Calculated properties

Within AM05, ordered NiSi0.25Ge0.75 (Pm) is found to have a density of electronic states g(E) within roughly 0.2 eV on either side of the Fermi level of 0.292 states/eV per atom.

CsCl-type AuLi (Pm-3m) (fixed AuZn cell) was studied in PBE+D4, where its density of electronic states g(E) within roughly 0.2 eV on either side of the Fermi level equals 0.237 states/eV per atom, its mean Fermi speed equals 11.40 10⁵ m/s, its elastic stiffness c11 equals 41.67 GPa, its elastic stiffness c12 equals 47.33 GPa and its elastic stiffness c44 equals 38.50 GPa.

An isolated sheet of LuTaS2Se2 was studied in rSCAN, where its density of electronic states g(E) within roughly 0.2 eV on either side of the Fermi level equals 0.096 states/eV per atom.

ScPt (Pm-3m) (fixed ScAg cell) was studied in revPBE (remark: doubtful), where its density of electronic states g(E) within roughly 0.2 eV on either side of the Fermi level equals 0.620 states/eV per atom and its mean Fermi speed equals 7.327 10⁵ m/s.

ordered Rb0.5Li0.5Au (P4/mmm) (at p = 8 GPa) was studied in PBE+D3(BJ), where its density of electronic states g(E) within roughly 0.2 eV on either side of the Fermi level equals 0.236 states/eV per atom.

HfMo2N3 (P-3m1) was studied in DFT-r2SCAN, where its density of electronic states g(E) within roughly 0.2 eV on either side of the Fermi level equals 0.482 states/eV per atom.

Within DFT-PBE, CrMoO6 (P4/mmm) (on the lattice of WMoO6) is found to have a density of electronic states g(E) within roughly 0.2 eV on either side of the Fermi level of 0.504 states/eV per atom and a maximum site-projected spin moment of 0.345 μB.

Co2NiCu (Pmm2) (-3.6% biaxial strain in the (001) plane, other dimensions held) was studied in DFT-r2SCAN, where its density of electronic states g(E) within roughly 0.2 eV on either side of the Fermi level equals 0.800 states/eV per atom, its mean Fermi speed equals 3.311 10⁵ m/s, its spin polarization near E_F equals -66.55 %, its maximum site-projected spin moment equals 1.850 μB, its energy difference ΔE with respect to the unstrained lattice equals 45.72 meV/atom and its mean in-plane stress σ_∥ (positive = tensile) equals -20.42 GPa.

Fe3Ni4Hg (Pmmm) ((001) in-plane biaxial strain of +1.6%) was studied in vdW-DF-cx, where its density of electronic states g(E) within roughly 0.2 eV on either side of the Fermi level equals 0.805 states/eV per atom, its spin polarization near E_F equals -55.44 % and its maximum site-projected spin moment equals 2.832 μB.

Nb2Se5 (I4/mmm) (at 2 GPa) was studied in DFT-PBE, where its density of electronic states g(E) within roughly 0.2 eV on either side of the Fermi level equals 0.517 states/eV per atom.

NiSn4 (Ccce) was studied in DFT-r2SCAN, where its density of electronic states g(E) within roughly 0.2 eV on either side of the Fermi level equals 0.379 states/eV per atom.

Within TPSS, HFeO2 (Pmn2_1) is found to have a density of electronic states g(E) within roughly 0.2 eV on either side of the Fermi level of 0.255 states/eV per atom, a spin polarization near E_F of -99.87 % and a maximum site-projected spin moment of 0.912 μB. In the lab, HFeO2 (Pnma) shows an ordered moment of 3.8 μB (powder, for Fe, quoted from Bocquet and Kennedy).